First-principles data

Compound	Symmetry	Functional	Remark	Aggregate compressional wave velocity VP [km/s]	Speed of sound (shear waves, polycrystal) [km/s]	θD^el [K]	experiment
SnSi5C6	Pmm2	LDA	-	10.21	6.329	935.5	-
RbNa2P	Fm-3m	MACE-MPA-0 (machine-learned potential)	-	3.880	1.975	225.6	-
Co4Al4SiGe	C2/m	PBEsol	-	7.214	4.126	581.9	-
VCu4	C2/m	r2SCAN	not the ground state	5.147	2.550	371.2	-
WTiSiGe3	Amm2	PBEsol	-	6.154	3.819	510.9	-
MgZrPdCu	F-43m	PET-OMat-S (machine-learned potential)	-	4.677	2.167	282.4	-
Ta10ZrV	C2/m	PBEsol	-	4.191	1.960	252.8	-
MnCo2Sn3	Cmmm	PBEsol	-	4.934	2.677	345.6	-
Li2Mg2InGaO6	C2	PBEsol	-	7.271	4.328	672.2	-
SrYAl4	F-43m	PET-OMAD-S (machine-learned potential)	-	5.645	3.407	405.4	-
Y2CoRh2Ge	C2/m	PBEsol	-	5.078	2.530	331.5	-
RuSn	Pm-3m	PBEsol	-	5.041	2.469	325.4	-
TaHf3C4	Pm-3m	MACE-MPA-0 (machine-learned potential)	-	6.821	4.136	591.8	-
Ca6GeO8	Fm-3m	PET-OMat-S+D3(BJ) (machine-learned potential)	-	7.641	4.528	620.9	-
Al5AsSb4	Imm2	PBEsol	-	4.836	2.712	296.6	-
BaInZn2Ge	Imm2	PBEsol	-	3.871	2.284	266.2	-
Ca2SiGeO6	Fm-3m	MACE-MPA-0 (machine-learned potential)	-	8.901	5.489	835.5	-
GaAl2P2Sb	Imm2	PBEsol	-	5.823	3.271	381.7	-
ZrIrBi	F-43m	PET-OMAD-S (machine-learned potential)	-	3.886	1.843	220.6	-
CsRb3Au2HCl	Pm	HISS	-	2.050	1.140	111.1	-
Co4Al5Si3	P-43m	PBEsol	-	7.003	3.529	491.5	-
Ra2Ba3SrSe6	Cm	PBEsol	doubtful: it relaxed to a cell whose proportions differ from the given one's by over 8%	3.530	2.005	202.4	-
BaLa3Pd	Pm-3m	PET-OMAD-S (machine-learned potential)	-	3.201	1.597	157.4	-
LiZrRhGe	F-43m	PET-MAD-S 1.6 (machine-learned potential)	-	4.950	2.323	313.8	-
MgZnIn4O8	F-43m	PET-OMAD-S (machine-learned potential)	-	5.722	2.801	400.7	-
ZrIrSb	F-43m	PET-OMAD-S (machine-learned potential)	-	4.827	2.345	285.3	longitudinal speed of sound 4.479 km/s (polycrystal, 97% dense, 295 K, ultrasonic measurement), transverse speed of sound 2.486 km/s (polycrystal, 97% dense, 295 K, ultrasonic measurement), Debye temperature 297 K (polycrystal, 97% dense, from elastic constants, from ultrasonic sound speeds)
NaCl-type SnP	-	PBEsol	-	4.860	2.666	321.0	-
WMnCrAl	F-43m	HSE06	doubtful	4.820	2.588	348.6	-
Fr2Au6SeS3	Cm	PBEsol	-	1.488	0.788	84.72	-
TaWCo4	Cmmm	r2SCAN	doubtful: it relaxed to a cell whose proportions differ from the given one's by over 8%	4.999	2.450	349.2	-
KScTeSe	P1	HSE06	-	4.029	2.356	252.0	-
CaAl2Se3S	Ccc2	PBEsol	-	4.240	2.350	271.5	-